WC predicts that LuGeSi (Cmcm) has a mean atomic volume of 19 A^3/atom.

r2SCAN gives Sn2CdHgTe4 (P2/m) a mean atomic volume of 30 A^3/atom.

rMS-RPBEl gives VMoCr2C2 (Pm) a mean atomic volume of 11 A^3/atom.

r2SCAN predicts that YAgCuGa (F-43m) has a mean atomic volume of 18 A^3/atom.

rev-vdW-DF2 gives TiSn2S6 (P-31m) a mean atomic volume of 22 A^3/atom.

LAK gives Mo3Al2 (P4/mbm) a mean atomic volume of 16 A^3/atom.

PET-OMat-S (machine-learned potential) predicts that Fe3CoPd2Ni6 (P4mm) has a mean atomic volume of 12 A^3/atom.

PBEsol predicts that Hg3Zn2S5 (R3m) has a mean atomic volume of 23 A^3/atom.

GFN1-xTB (tight binding) predicts that ZrIr7 (Fm-3m) has a mean atomic volume of 16 A^3/atom.

r2SCAN predicts that Nb3Pt5 (P4/mmm) has a mean atomic volume of 16 A^3/atom.

HSE06 gives CoZr4N5 (I4/m) (no spin) a mean atomic volume of 11 A^3/atom.

PBEsol predicts that TlAgMnSnI6 (R3) has a mean atomic volume of 36 A^3/atom.

r2SCAN predicts that NaMnPO5 (P-1) has a mean atomic volume of 10 A^3/atom.

PET-OMAD-S (machine-learned potential) gives Pt2Al (Pmma) (+3% biaxial strain in the (001) plane) a mean atomic volume of 15 A^3/atom.

vdW-DF gives SnHfBr6 (C2/m) a mean atomic volume of 36 A^3/atom.

In experiments on C17H22O5S (P1) at ambient pressure, the volume is 9.11 Å³/atom (100 K, diffraction). rVV10 gives C17H22O5S (P1) (at 3 GPa) a mean atomic volume of 8 A^3/atom.

r2SCAN predicts that Lu4ZrSn3O14 (R-3m) has a mean atomic volume of 13 A^3/atom.

GFN1-xTB (tight binding) gives Ga4N3P (R3m) a mean atomic volume of 16 A^3/atom.

SevenNet-l3i5 (machine-learned potential) gives Li2CdSiS2Se2 (Fmm2) a mean atomic volume of 23 A^3/atom.

PBEsol predicts that Ta3RhCo4Ir4 (P2/m) has a mean atomic volume of 13 A^3/atom.

HSE06+D3 predicts that N (P63/mmc) (remark: doubtful: two programs disagree under rev-vdW-DF2) has a mean atomic volume of 22 A^3/atom.

BEEF-vdW gives Rh3Ni3Ru2Al8 (P4/mmm) a mean atomic volume of 13 A^3/atom.

rev-vdW-DF2 gives hexagonal Ge2Sb2Te5 (P-3m1) a mean atomic volume of 30 A^3/atom.

PET-OMat-S (machine-learned potential) predicts that Fe7Ni2 (P-3m1) has a mean atomic volume of 12 A^3/atom.

rVV10 predicts that BiSb3S3 (R-3m) (+2% biaxial strain in the (0001) plane) has a mean atomic volume of 28 A^3/atom.

PBEsol predicts that TiZr6Bi (P-3) has a mean atomic volume of 22 A^3/atom.

HSE06 predicts that Co2NiPtAl4 (Pmm2) (remark: doubtful) has a mean atomic volume of 13 A^3/atom.

r²SCAN+D3(BJ) predicts that V2S5 (Pmmn) has a mean atomic volume of 24 A^3/atom.

PBEsol predicts that InPt5Pd2 (I4/mmm) has a mean atomic volume of 15 A^3/atom.

r2SCAN predicts that Co6PtGe4 (P3m1) (+1.5% biaxial strain in the (0001) plane) (remark: doubtful) has a mean atomic volume of 13 A^3/atom.

optB86b-vdW predicts that NiAg7 (I4/mmm) has a mean atomic volume of 16 A^3/atom.

r2SCAN gives In3B2N5 (C2/m) a mean atomic volume of 12 A^3/atom.